First-principles data

Compound  Space group  Case  Theory  Remark  Largest on-site spin moment [μB]  observed
CaCoF₄(001) surface  I4₁/a  5.5 Å thick  HSE06 hybrid DFT  -  2.655  -
Ba₃LaRu₂O₉  P6₃/mmc  -  r2SCAN meta-GGA  doubtful: the run may have ended in a false, metastable or unconverged electronic or spin state  0.887  ordered moment = 1.4 μB (6-layer polytype, for Ru, 1.6 K, neutron powder diffraction)